{"formula": "Sr2NbO4", "sg": "I4/mmm", "case": "+1% [110] uniaxial strain", "xc": "OFR2", "density of states within about 0.2 eV of the Fermi energy [states/eV per atom]": 0.415, "strain energy E_s [meV per atom]": 0.574, "uniaxial stress (tension positive) [GPa]": 1.328}
{"formula": "NbW2Si6", "sg": "C222", "xc": "r2SCAN", "atomic volume [Å³/atom]": 13.7}
{"formula": "Ni2SnSb", "sg": "P-6m2", "xc": "r²SCAN+rVV10", "atomic volume [Å³/atom]": 16.8}
{"formula": "Mg3HgS4", "sg": "Cmmm", "xc": "LDA", "remark": "doubtful: it includes the strain energy of another functional's geometry", "ΔE_f [eV per atom]": -1.28}
{"formula": "SnSi5", "sg": "C2/m", "xc": "GFN1-xTB (tight binding)", "lowest optical-branch frequency at the BZ center (negative for an imaginary mode) [cm-1]": 46.86}
{"formula": "TaNb2Cr2Mo", "sg": "Cmmm", "xc": "r2SCAN", "atomic volume [Å³/atom]": 15.4}
{"formula": "CoSi2", "sg": "I4/mcm", "xc": "LDA", "remark": "without LO-TO splitting", "top zone-centre optical mode [cm-1]": 446}
{"formula": "TlLaSTe", "sg": "R3m", "xc": "r2SCAN", "ΔE_f [eV per atom]": -1.55}
{"formula": "GeO2", "sg": "Pa-3", "xc": "HSE06+BSE", "n(589 nm) with excitonic effects": 2.219, "experiment": "GeO2 (phase not stated): refractive index 2.016 (at 589 nm, 6-coordinate polymorph)"}
{"formula": "ScZnRhO4", "sg": "Imma", "case": "+1.5% biaxial strain parallel to (100)", "xc": "r²SCAN+D3(BJ)", "remark": "doubtful", "average high-frequency dielectric constant": 5.416, "long-wavelength refractive index n_∞ averaged over polarisation directions": 2.327}
{"formula": "ZnCdO4", "sg": "P2_1/c", "xc": "HSE06", "frequency of the highest optical mode at Γ in the computed cell [cm-1]": 962.1, "mixing energy relative to ZnO2 and CdO2 in the Pa-3 structure [meV per atom]": 29.27}
{"formula": "FeIr5", "sg": "Cmmm", "case": "[100] axis strained by +2.4%, remaining dimensions unchanged", "xc": "LDA", "density of states within about 0.4 eV of the Fermi energy [states/eV per atom]": 1.176, "maximum site-projected spin moment [Bohr magnetons]": 2.055}
{"formula": "MoPt3", "sg": "Pmmn", "case": "-1.6% biaxial strain in the (100) plane", "xc": "r2SCAN", "atomic volume [Å³/atom]": 14.9}
{"formula": "B2 RuAl", "case": "-3.6% [001] uniaxial strain", "xc": "PBEsol", "ρ_ab (phonon-limited, 300 K) [micro-ohm cm]": 6.482, "ρ_c (phonon-limited, 300 K) [micro-ohm cm]": 6.036, "electron-phonon mass enhancement parameter λ": 0.356, "electron mean free path at 300 K [nm]": 9.346, "experiment": "unstrained RuAl (Pm-3m): resistivity 14.3 μΩ cm (polycrystal, 300 K, van der Pauw)"}
{"formula": "Sr2AuCoSi2", "sg": "P-4m2", "xc": "PBEsol+SOC", "remark": "not the ground state", "density of states within about 0.2 eV of the Fermi energy [states/eV per atom]": 0.683, "maximum site-projected spin moment [Bohr magnetons]": 1.043, "max. abs. orbital moment on a single atom [Bohr magnetons]": 0.087}
{"formula": "V6AlZn", "sg": "Amm2", "xc": "HISS", "density of states within about 0.2 eV of the Fermi energy [states/eV per atom]": 0.602}
{"formula": "CuGaS2", "sg": "R-3m", "xc": "r2SCAN", "atomic volume [Å³/atom]": 19.2, "experiment": "CuGaS2 (I-42d): volume 18.72 Å³/atom (diffraction)"}
{"formula": "Sc4N2SbTe", "sg": "P-6m2", "xc": "HSE06", "remark": "doubtful: it includes the strain energy of another functional's geometry", "ΔE_f [eV per atom]": -1.40}
{"formula": "rock-salt InTe", "case": "+3% [001]/[110] shear strain", "xc": "r2SCAN", "nearest-neighbor distance averaged over all atoms [Å]": 3.115, "distance from tellurium to the closest atom in its first coordination shell [Å]": 3.115, "longest Te bond length in the first coordination shell [Å]": 3.115}
{"formula": "Sn4As7N", "sg": "R3", "xc": "PBEsol", "density of states within about 0.4 eV of the Fermi energy [states/eV per atom]": 0.359}
{"formula": "Y6ZnGeN8", "sg": "P-42m", "xc": "PBEsol", "remark": "without LO-TO splitting", "top zone-centre optical mode [cm-1]": 634}
{"formula": "YWO4", "sg": "Cmmm", "case": "-2% biaxial strain parallel to (001)", "xc": "BEEF-vdW", "density of states within about 0.2 eV of the Fermi energy [states/eV per atom]": 0.435, "strain energy E_s [meV per atom]": 9.576, "mean biaxial stress (tension positive) [GPa]": -5.553}
{"formula": "SnCSi", "sg": "Imm2", "case": "+1.2% biaxial strain in the (001) plane", "xc": "CHGNet 0.3.0 (machine-learned potential)", "atomic volume [Å³/atom]": 17.4}
{"formula": "Al3BN2P2", "sg": "P-4m2", "xc": "BEEF-vdW", "ΔE_f [eV per atom]": -0.75}